Computed values

With HSE06 hybrid DFT, we obtain for a (110)-oriented Sr3Au2Ga4 surface in C2/m (8.3 Å thick film) a calculated band-gap energy of 0.00 eV.
Calculations on CsRbOsO4 in I-4 with HSE06 hybrid DFT yield a calculated band-gap energy of 2.64 eV.
Calculations on a (100)-oriented TiRuSi surface in Pnma (6.0 Å thick film) with DFT (PBEsol) yield a calculated band-gap energy of 0.00 eV.
Calculations on ZrRuIr2 in P4/mmm with DFT (PBEsol) yield a calculated band-gap energy of 0.00 eV.
With HSE06 hybrid DFT, we obtain for a (110)-oriented Pd3Te2 surface in Cmcm (14.8 Å thick film) a calculated band-gap energy of 0.00 eV.
Calculations on a (110)-oriented Zr2FeIn surface in P4/mmm (11.1 Å thick film) with DFT-LDA yield a calculated band-gap energy of 0.00 eV.
Calculations on Zr5TiPd10 in I4mm with DFT (PBEsol) yield a calculated band-gap energy of 0.00 eV.
With DFT-LDA, we obtain for Zr3Ir in I-42m a calculated band-gap energy of 0.00 eV. Measurements on Zr3Ir (I-42m) find a band gap of 0 eV (a metal, no gap).
With HSE06+D3(BJ), we obtain for a two-dimensional (2D) nanosheet of LaTe2S in Cmcm (2 ML) a calculated band-gap energy of 0.00 eV.
With r2SCAN meta-GGA, we obtain for Cu3PtZn in C2/c a calculated band-gap energy of 0.00 eV.
With PBEsol+D3, we obtain for a (010)-oriented Cd2HgSeTe2 surface in Cmc2_1 (3.9 Å thick film) a calculated band-gap energy of 1.69 eV.
With HSE06 hybrid DFT, we obtain for Zr3HfTi2Ge2P in Amm2 a calculated band-gap energy of 0.00 eV.
Calculations on a (101)-oriented α-cristobalite silica surface in P4_12_12 (12.3 Å thick film) with HISS yield a calculated band-gap energy of 8.52 eV. In experiments on bulk SiO2 (phase not stated), the band gap is 9.0 eV (300 K).
With HSE06 hybrid DFT, we obtain for Cu2SnTeS2 in Cc a calculated band-gap energy of 0.82 eV.
Calculations on a film with its surfaces parallel to the (110) planes of MgTiZn2 (≈9 Å thick, Mg → Al substitution at the outermost Mg sites) with HISS yield a calculated band-gap energy of 0.00 eV.
With HSE06 hybrid DFT, we obtain for VCo2Si3 in R3m a calculated band-gap energy of 0.00 eV.